Simulation summary

| crystal | symmetry | case | experiment | method | remark | result |
|---|---|---|---|---|---|---|
| ordered Ge0.75Si0.25 | P-4m2 | - | - | GFN1-xTB (tight binding) | - | K_0 73 GPa |
| Ti2RuIrO8 | Cmm2 | -3% uniaxial strain along [010], other dimensions held | - | SevenNet-0 (machine-learned potential) | - | E_strain 13.20 meV atom⁻¹; uniaxial tensile stress (negative in compression) -13.32 GPa |
| AlGaMgSe4 | R3m | - | - | DFT-PBE | - | elastic constant C44 10.46 GPa; Poisson's ratio (Hill) 0.299; isotropic aggregate V_P 3.640 km s⁻¹; v_t (polycrystal) 1.947 km s⁻¹; Debye temperature derived from elastic moduli 222.4 K |
| PbSi4C3Ge2 | P3m1 | - | - | DFT-r2SCAN | - | volume 15.1 Å^3/atom |
| ordered Sn0.25Si0.75O2 | C2/m | - | - | DFT-r2SCAN | - | ρ_calc 5.216 g/cc; nearest-neighbor distance averaged over all atoms 1.804 Å; a 8.560 Å; b lattice parameter 5.666 Å; unit-cell edge length c 4.347 Å; conventional unit-cell parameter β 91.71 ° |
| MoAg | Cmmm | +2.4% uniaxial strain parallel to [100] | - | DFT-PBEsol | - | a 3.492 Å; b lattice parameter 3.948 Å; unit-cell edge length c 4.567 Å; ρ_calc 10.75 g/cc; nearest-neighbor distance averaged over all atoms 2.635 Å; minimum first-shell distance around Ag 2.635 Å |
| Cd3Ga2SiO8 | Cm | - | - | SevenNet-0 (machine-learned potential) | - | formation energy per atom -1.55 eV atom⁻¹ |
| cubic PbTiO3 | - | input space group Pmmm, No. 47 | PbTiO3 (P4mm): volume 12.67 Å³/atom (158 K, diffraction) | DFT-PBE | - | volume 12.5 Å^3/atom |
| D019 Ti3Al | - | - | volume 16.72 Å³/atom (300 K, diffraction) | DFT-r2SCAN | - | volume 16.6 Å^3/atom |
| PdNiIn2Sn4 | P-3m1 | - | - | DFT-PBE | - | formation energy per atom -0.19 eV atom⁻¹ |
| Bi2VO5 | Cmc2_1 | - | - | DFT-r2SCAN | - | maximum local spin moment 0.870 μB |
| Ba2YNbO6 | Fm-3m | (111)-plane biaxial strain: -1% | unstrained Ba2YNbO6 (Fm-3m): a = 8.436 Å, density 6.11 g/cm³ | DFT-PBEsol | - | a 8.376 Å; ρ_calc 6.246 g/cc; nearest-neighbor distance averaged over all atoms 2.197 Å; minimum first-shell distance around Ba 2.944 Å; longest Ba bond length in the first coordination shell 3.010 Å; ε_zz (z normal to the (111) plane) 0.919 % |
| α-TeO2 | P41212 | -3.6% uniaxial strain along [110] | - | DFT-PBE | - | effective mass of electrons 0.69 m0 |
| ordered Sc0.5Ga0.5N | P-4m2 | +4.5% axial strain along [100] at fixed cross-section | - | DFT-PBEsol | - | calculated direct band gap 2.353 eV |
| ZrSe2 | - | two-dimensional structure | - | DFT-HSE06 | - | calculated direct band gap 1.873 eV |
| ordered In0.5Ga0.5Te | - | two-dimensional structure | - | HSEsol | doubtful | conduction band minimum below the vacuum level 3.78 eV |
| Ti5C2N3 | I4/mmm | +3% uniaxial strain parallel to [001] | - | DFT-PBE | - | a 3.011 Å; unit-cell edge length c 22.07 Å; ρ_calc 5.069 g/cc; nearest-neighbor distance averaged over all atoms 2.129 Å; minimum first-shell distance around C 2.129 Å; longest C bond length in the first coordination shell 2.212 Å |
| YAgTe2 | P-42_1m | -2% uniaxial strain parallel to [110] | - | DFT-PBEsol | - | lowest ω_opt(Γ) (< 0 if imaginary) 45.20 1/cm |
| ordered WS0.75Se1.25 | P3m1 | (0001)-plane biaxial strain: -1% | - | revTPSS | doubtful | effective mass of electrons 0.50 m0 |
| VGe2As | - | two-dimensional structure, in-plane ε_xx = ε_yy = -1% | - | DFT-PBE | - | electron work function 4.43 eV |
| ordered Al0.625In0.125Ga0.25Sb0.25As0.75 | Pm | - | - | PET-MAD-S 1.6 (machine-learned potential) | - | lowest ω_opt(Γ) (< 0 if imaginary) 40.70 1/cm |
| ordered In0.5Al0.5N | I-42d | - | - | DFT-PBEsol | - | formation energy per atom -0.74 eV atom⁻¹ |
| perovskite EuTiO3 | Pm-3m | (110)-plane biaxial strain: +2.4% | unstrained EuTiO3 (perovskite, slightly tetragonal at low temperature, I4/mcm): saturation moment per atom 1.346 μB (powder, SQUID magnetometry) | PW91 | - | net spin moment 1.37 μB per atom |
| SnMoS3Se | P3m1 | - | - | PBE+D3(BJ) | - | D(E) averaged from about 0.2 eV below to about 0.2 eV above E_F 0.293 states/eV per atom |